Formula, Space group, Case, Theory, Result, measured
4H-ZnS, P63mc, -1.5% biaxial strain in the (0001) plane, r²SCAN, mean electron effective mass 0.20 m_e, unstrained ZnS (hexagonal (C6v)): electron mass 0.28 m_e (single crystal)
tetragonal MgO, #123, -, vdW-DF2, volume 15.9 Å³/atom, "MgO (Fm-3m): volume 9.34 Å³/atom (296 K, diffraction)"
orthorhombic MgSiN2, Pna21, -, RPBE, hole mass (harmonic mean over directions) 1.429 m_e, -
W3Si, P42/nbc, -, PBEsol, volume 14.8 Å³/atom, -